DFT results

According to PBEsol+U+SOC, AlRh3Gd2 (R-3m) has a net spin moment of 2.36 Bohr magnetons per atom.

At the MS-B86bl level, AuAg3Ti3 (Cmmm) shows a net spin moment of 0.09 Bohr magnetons per atom.

At the DFT (r2SCAN) level, InPd2RuMg3Ge2 (Amm2) shows a heat of formation of -0.43 eV atom⁻¹.

At the SevenNet-l3i5 (machine-learned potential) level, PbTl2F2I4 (I4/mmm) (remark: without LO-TO splitting) shows a highest optical phonon frequency at Γ of 374 cm-1.

At the DFT (PBEsol) level, B2 lead(II) sulfide shows a V/N of 22.9 A^3/atom. As measured, PbS (Fm-3m) has a volume of 26.06 Å³/atom (250 K, diffraction).

According to MACE-MPA-0 (machine-learned potential), AlB3NP3 (Pm) has a Hill shear modulus of 66.73 GPa, an E_VRH of 172.8 GPa, a polycrystalline Poisson's ratio ν (Hill average) of 0.294, a Vickers hardness H_V from an empirical formula of 10.08 GPa, a polycrystalline longitudinal elastic wave velocity v_l of 8.823 km s⁻¹ and a transverse sound velocity v_t of the polycrystalline aggregate of 4.763 km s⁻¹.

At the LAK level, Ga4NPAs2 (P3m1) shows a N(E) within ~0.2 eV of E_F of 0.051 states/eV per atom.

At the MN12-L level, CuAu-type IrNb (-2% axial strain in the [001] direction) shows a N(E) within ~0.2 eV of E_F of 0.756 states/eV per atom and a Fermi velocity averaged over the Fermi surface of 6.504 10⁵ m/s.

According to DFT (PBEsol), SnGe10C3 (Imm2) has a V/N of 18.6 A^3/atom.

According to r2SCANh, Zn3Mg3Se4Te2 (P3m1) (at the lattice parameters of Mg3Cd3Se4Te2) has a calculated energy gap of 1.59 eV.

At the optPBE-vdW level, AlPtNb (P-62m) (remark: doubtful: it includes the strain energy of another functional's geometry) shows a heat of formation of -0.61 eV atom⁻¹.

According to hybrid DFT (HSE06), ordered CdHf0.5Ti0.5O3 (R3) (-1.5% axial strain in the [0001] direction) (remark: doubtful) has a harmonic mean of the directional hole effective masses of 1.395 m₀.

According to DFT (LDA), iron digermanide (C2/m) has a N(E) within ~0.2 eV of E_F of 0.434 states/eV per atom, a spin polarization near the Fermi level of 23.74 % and a highest spin moment of any atom of 0.491 μB. Experimentally, FeGe2 (I4/mcm) has an ordered moment of 1.2 μB (for Fe).

At the DFT (LDA) level, ordered IrBiTe0.25S0.75 (R3) shows a calculated min. direct gap of 0.882 eV.

According to DFT (PBEsol), Zn4Cd2MgTe7 (R3m) (under 2 GPa pressure) has a conduction-band effective mass of 0.09 m₀.

According to hybrid DFT (HSE06), SbCr2AlO6 (R3) has a density of 5.535 g/cc, a nearest-neighbor distance averaged over all atoms of 1.970 Å, a lattice constant a of 5.147 Å, a cell length c of 13.68 Å and a ⟨d_NN⟩ (Sb site, 6-fold coordination) of 2.306 Å.